First-principles data

orthorhombic mercuric oxide by r2SCAN+D3(BJ) => lattice constant a 6.640 Å, lattice constant b 5.531 Å, lattice constant c 3.540 Å; vs expt.: a = 6.612, b = 5.52, c = 3.521 Å (on the paper's own axes)
ordered Zr0.5Ti0.5O2 in No. 4 by revTPSS (remark: doubtful: it includes the strain energy of another functional's geometry) => formation energy -3.20 eV/atom; vs expt.: ZrTiO4 (Pbcn): formation enthalpy -2024.1 kJ/mol (298 K)
Y4AsO4Cl in P2/m, N substituting for O (site 1 of 2), 12.5% N by PBE (remark: doubtful) => net spin moment of the cell 0.103 μB, largest spin moment on one atom 0.020 μB
rock-salt BaO in Fm-3m, (110) surface, 9.8 Å film by PBEsol => ionization energy 2.66 eV; vs expt.: BaO (Fm-3m): ionisation energy 5 eV (photoemission threshold)
B2 ScCu in Pm-3m, neutral Sc-on-Cu antisite, 32-atom cell by PBE => mean outward shift of the defect site's first shell of neighbours 0.128 Å, largest shift of a host atom 0.133 Å
NaH in Fm-3m, (110) surface, 6.8 Å film by LDA => electron affinity 1.35 eV
ordered GeTe0.5Se0.5 in No. 26, two-dimensional crystal, 3 layers by rev-vdW-DF2 (remark: doubtful) => ionization energy 4.28 eV
In4AlP5 in I-4 by HSE06@PBE => calculated widest gap near the Fermi level 1.840 eV, calculated gap between filled and empty levels 1.840 eV; vs expt.: Al0.2In0.8P (P63mc): band gap 1.8 eV (nanostructure, 300 K, broad cathodoluminescence peak assigned to the shell)